Calculated properties

* CdAl$_4$As$_4$S (R3m), temperature: 300, mass of: Cd, mass: 200.6: Boltzmann equation in the hybrid HSE06, with Cd's mass set to 200.6 share of the lattice thermal conductivity that is tunnelling between modes at 300 K by the Boltzmann equation in HSE06, with one element's mass changed 0.00 %, share of the heat-carrying phonons' scattering that is by four-phonon collisions at 300 K by the Boltzmann equation in HSE06, with one element's mass changed 13.0 %, free path beyond which half of the heat is carried at 300 K by the Boltzmann equation in HSE06, with one element's mass changed 73.8 nm, lattice thermal conductivity along a at 300 K by the Boltzmann equation in HSE06, with one element's mass changed 23.19 W/(m K), lattice thermal conductivity along b at 300 K by the Boltzmann equation in HSE06, with one element's mass changed 23.19 W/(m K), lattice thermal conductivity along c at 300 K by the Boltzmann equation in HSE06, with one element's mass changed 5.27 W/(m K)
* WTeSe (C2/m): rev-vdW-DF2 density 9.09 g/cm³, energy above competing phases 16 meV/atom, states at Fermi level 0.25 per eV per atom
* Rh$_2$MoO$_6$ (P4$_2$/mnm): DFT (r2SCAN) (remark: only rough, in a semimetal) ratio of the second-greatest to the greatest of the three principal plasma energies 0.89
* NbSi (Pnma), (110) facet: DFT (r2SCAN) work function 4.10 eV
* wurtzite-stannite Cu$_2$MgSiS$_4$: r²SCANh net moment 0.00 μB per atom
* tetragonal LaOF (P4/nmm): DFT (r2SCAN) shear modulus 52 GPa, Young's modulus 135 GPa
* ZnIn$_2$SnP$_4$ (I$\bar{4}$2m): Boltzmann equation in r²SCAN+rVV10 ratio of the best direction's lattice thermal conductivity to the worst's at 300 K by the Boltzmann equation in r2SCAN 1.00, lattice thermal conductivity in its worst direction at 300 K by the Boltzmann equation in r2SCAN 39.70 W/(m K), mean width of the phonons, as a share of their frequency, in r2SCAN with dispersion forces at 300 K 0.3 %, mean lattice thermal conductivity at 300 K by the Boltzmann equation in r2SCAN 39.73 W/(m K)
* HgZnO$_2$ (R$\bar{3}$m): hybrid DFT (HSE06) (remark: or more) least vertical distance from the electrons' band to the next, near its edge, in HSE06 3 eV
* BaAg$_2$GeS$_4$ (I$\bar{4}$2m): hybrid DFT (HSE06) calculated band gap 1.64 eV [observed: band gap = 2.02 eV (tetragonal)]
* Ti2WSi2 (P4/mbm): DFT (r2SCAN) energy of formation -0.70 eV per atom
* ScCrC$_2$ (Pmmn), (101) facet: DFT (r2SCAN) surface energy 1.78 J/m²
* CaGa$_2$Te$_4$ (Cccm): DFT (r2SCAN) density 5.13 g/cm³, energy above competing phases 28 meV/atom, cohesive energy 3.22 eV/atom
* BaTe$_2$O$_6$ (Cmcm): DFT (r2SCAN) bulk modulus 87 GPa [observed: bulk modulus = 88 GPa (synchrotron X-ray diffraction in a diamond-anvil cell)]
* Sc$_2$NiAs (P2$_1$/m), (001) facet: r²SCAN+rVV10 work function 2.69 eV
* Au$_2$HgIn$_2$Sn (P$\bar{4}$m2), (101) facet: DFT (r2SCAN) surface energy 0.54 J/m²
* MnTa$_2$S$_4$ (P$\bar{3}$m1): r²SCAN+rVV10 density 7.54 g/cm³, energy above competing phases 88 meV/atom, cohesive energy 5.79 eV/atom, states at Fermi level 0.13 per eV per atom
* Ba$_2$Pd$_2$Sn (Immm): r²SCAN+rVV10 spin polarisation of the current, negative for the minority spin 0.00 %, root-mean-square Fermi velocity 5.15 10⁵ m/s, lowest plasma frequency of any direction 1.64 eV, resistivity times mean free path 20.6 10⁻¹⁶ Ω m², resistivity times mean free path, along the best axis 13.0 10⁻¹⁶ Ω m², resistivity times mean free path, along the worst axis 71.7 10⁻¹⁶ Ω m²
* GaSn2Sb (I-42d): r²SCAN+rVV10, with independent particles film's extinction coefficient k at 193 nm 2.06, film's refractive index n at 193 nm 0.72, thickness for an optical density of 3 at 193 nm 56 nm
* Nd$_2$Rh$_3$Al$_9$ (Cmcm), (100) facet: DFT-PBEsol surface energy 1.66 J/m²
* LiMo$_2$O$_4$ (Imma): r²SCAN+U, with HSE06's ε∞ highest vibration at Γ, with the longitudinal shift 635 cm⁻¹, largest principal refractive index 2.53
* Ti$_2$SnN (P6$_3$/mmc): DFT (r2SCAN) energy of formation -1.16 eV per atom
* In$_7$AlP$_8$ (F$\bar{4}$3m): DFT (r2SCAN) shear modulus 36 GPa, Young's modulus 92 GPa
* Zn$_3$Mo$_2$O$_9$ (P2$_1$/m): hybrid DFT (HSE06) calculated least direct gap 4.58 eV
* Nb$_2$Se (P4/nmm): r²SCAN+rVV10 energy of formation -0.63 eV per atom
* Ge(TeO$_3$)$_2$ (P2$_1$/c): r²SCANh net moment 0.00 μB per atom
* VPt3 (Pm-3m): DFT (r2SCAN) calculated band gap 0.00 eV
* TaVO$_4$ (I4$_1$md): hybrid DFT (HSE06) free path beyond which half of the heat is carried at 300 K by the Boltzmann equation in HSE06 74.0 nm, share of the heat-carrying phonons' scattering that is by four-phonon collisions at 300 K by the Boltzmann equation in HSE06 5.3 %
* ZnSnBi$_2$ (I$\bar{4}$2d), (213) facet: r²SCAN+rVV10 surface energy 0.57 J/m²
* CuAl3As2Se2 (P-4m2): DFT (r2SCAN) electronic permittivity by r2SCAN 7.59
* Be$_2$GeSiP$_4$ (I$\bar{4}$): a thermal average over PBEsol's bands (fitted to HSE06's) electrons' conductivity mass on HSE06's bands 0.389 mₑ
* Ta3Si4 (I4/mmm): DFT (r2SCAN) calculated band gap 0.00 eV
* SbP$_2$O$_7$ (P2$_1$/c): DFT (r2SCAN) calculated band gap 3.31 eV